Simulation summary

| Formula | Symmetry | System | Functional | Volume in RPBE [Å³ per atom] | Formation energy in RPBE [eV per atom] | experiment |
|---|---|---|---|---|---|---|
| Ca2ZnSi2O7 | P-421m, no. 113 | compare: mixture | RPBE | 13.66 | -2.588 | volume 12.80 Å³/atom (diffraction) |